At the the Bethe-Salpeter equation (on r2SCAN's bands) level, Na7Co3Al4O14 (C2/m) shows an Eb^BSE (lowest singlet exciton) of 2.529 eV, a first bright exciton energy above S1 of 1682 meV, an energy difference ΔE between the first non-dark singlet state and the lowest singlet state of 1299 meV, a total oscillator strength f_tot of the first bright exciton of 0.13 per nm³, a lowest bright exciton oscillator strength for optimally polarised light of 0.4 per nm³ and a singlet–triplet energy gap ΔEST of 720.2 meV.
According to r2SCAN meta-GGA, TlAg2Te2 (I4/mmm) has a ρ_calc of 7.93 g/cm3, an energy relative to competing phases of 20 meV/atom, a crystal binding energy relative to isolated atoms of 2.64 eV/atom and a total DOS at the Fermi energy of 0.43 per eV per atom.
When GaSe (P63/mmc) is measured, the volume is 24.24 Å³/atom (diffraction). At the r2SCAN+rVV10 level, gallium(II) selenide (#12) shows a volume of 27.2 Å³ per atom.
According to G0W0 with spin-orbit coupling, Na2LiI5 (#164) has a theoretical band gap Eg of 3.14 eV.
At the r2SCAN+U level, orthorhombic lanthanum chromium oxide shows a total magnetic moment per atom of 0.00 μB/atom.
As measured, CuGaS0.5Se1.5 (alloy, I-42d) has an optical gap of 1.67 eV (absorption). At the HSE06 hybrid DFT level, Cu2Ga2Se3S (C2) shows a theoretical band gap Eg of 1.60 eV.
At the Boltzmann equation in PET-MAD, on a structure that the potential relaxed and DFT didn't level, NaTlSi2O5 (#14) (temperature: 300) shows a MLIP-BTE fraction of phonon thermal conductivity arising from intermode tunneling at 300 K of 40 %, a relative contribution of four-phonon processes to the scattering of heat-carrying modes at 300 K, from the Boltzmann transport equation with a machine-learned potential of 15 % and a κ-weighted median phonon MFP (MLIP, BTE, 300 K) of 1.5 nm.
According to r2SCAN meta-GGA, Sr3BiBr3 (Pm-3m) has a volume of 38.8 Å³ per atom.
At the r2SCAN+U level, Li6CuCo2O6F3 (#162) shows a volume of 8.1 Å³ per atom.
At the r2SCAN+rVV10 level, Yb2CdSb2 (#36) shows an enthalpy of formation of -0.92 eV/atom.
At the HSE06 hybrid DFT level, AlSn2TaO6 (#163) shows a theoretical minimum direct energy gap of 4.08 eV, a theoretical band gap in the presence of spin-orbit coupling of 3.44 eV, a ρ_calc of 5.13 g/cm3 and an energy relative to competing phases of 34 meV/atom.
According to r2SCAN+rVV10, AuAlI4Br2 (#140) has a total magnetic moment per atom of 0.00 μB/atom.
According to r2SCAN meta-GGA, TlCu2S2 (I4/mmm) has a total magnetic moment per atom of 0.00 μB/atom.
According to r2SCAN, with polar phonons by Feynman's polaron, zirconium oxide (#137) has a large-polaron mass m_pol (electrons) of 1.419 m_e.
In the lab, MgPt3 (Pm-3m) shows a formation enthalpy of -178 kJ/mol (at 298 K, by solution calorimetry). According to r2SCAN meta-GGA, L12 MgPt3 has an enthalpy of formation of -0.63 eV/atom.
At the r2SCAN+rVV10 level, AlSeBr (#31) shows an ω_max(Γ) without LO-TO splitting of 447 cm^-1, a phonon frequency ω of the strongest Raman-active mode with 120 < ω < 400 cm⁻¹ of 155 cm^-1, a dS/dΩ of the strongest Raman line within 120–400 cm⁻¹ of 642.6 10⁻⁹ per cm and steradian, a total Raman efficiency S_tot in the 120–400 cm⁻¹ window without LO lines of 723.6 10⁻⁹ per cm and steradian and an integrated intensity of the strongest Raman peak between 120 and 400 cm⁻¹ relative to the whole spectrum of 52 %.
According to an optimally tuned hybrid with spin-orbit coupling, LiWO3(OH) (#2) has a theoretical band gap Eg of 5.42 eV.
At the r2SCAN+rVV10 level, Rb2LiAlH6 (#164) shows an enthalpy of formation of -0.38 eV/atom.
Measurements on NbS2Cl2 (C2/m) find a density of 3.45 g/cm³ (monoclinic, X-ray density). According to r2SCAN+D3, NbS2Cl2 (#12) has a ρ_calc of 3.50 g/cm3 and an energy relative to competing phases of -54 meV/atom.
At the DFT (PBEsol) level, La2CF (#164) shows a resistivity ρ at 300 K of 143.9 μΩ cm.
According to anisotropic Eliashberg theory in PBEsol, Ru2HfAl (#225) has an anisotropic Eliashberg Tc of 0.5 K.
According to HSE06 hybrid DFT, KF3 (#166) has a theoretical band gap Eg of 4.30 eV.
At the r2SCAN meta-GGA level, antiperovskite rubidium auride oxide shows an enthalpy of formation of -0.75 eV/atom.
According to optB86b-vdW, CsHgSb (#129) has a theoretical band gap Eg of 0.00 eV.
At the r2SCAN meta-GGA level, HfTaCN (#160) shows a lowest principal resistivity ρ_min at 300 K (phonon scattering only) of 20.45 μΩ cm.
At the r2SCAN meta-GGA level, MgRh2P (#225) shows an enthalpy of formation of -0.45 eV/atom.
At the HSE06+D3 level, BeTe (P4/nmm) shows a volume of 21.7 Å³ per atom.
At the r2SCAN+rVV10 level, CsNiI3 (#194) shows a maximum on-site magnetic moment of 1.42 Bohr magnetons, a spontaneous magnetization of 0.00 T and an energy of the lowest non-ferromagnetic order relative to the ferromagnetic state of -18 meV per magnetic atom.
According to r2SCAN meta-GGA, LiCaSb (#189) has a total magnetic moment per atom of 0.00 μB/atom.
At the r2SCAN+rVV10 level, CoPtCu2Au7O2 (#156) (wavelength: 633, thickness: 10) shows a chroma of 12, a total solar absorptance of a smooth, flat surface of 30 %, a visible light transmittance of a film 10 nm thick of 44 %, a bandwidth of hyperbolic dispersion of 0.20 eV and a reflectance difference between polarizations at 633 nm of 9 points.
According to r2SCAN meta-GGA, ordered Cs0.5Rb0.5Br3 (#97) has a theoretical band gap Eg of 2.39 eV.
In the lab, YCuAs2 (P4/nmm) shows a volume of 18.67 Å³/atom (293 K, diffraction). At the r2SCAN+rVV10 level, YCuAs2 (#129) shows a volume of 18.5 Å³ per atom.